When LiAl7As6S2 (No. 115) is calculated with r2SCAN+rVV10, the compression modulus is 68 GPa.

We ran r2SCAN+D4 on ZnAl2S4 (No. 164) and found that its mean atomic volume is 20.1 Å³ per atom. Measurements on ZnAl2S4 (Fd-3m) find a volume of 17.88 Å³/atom (diffraction).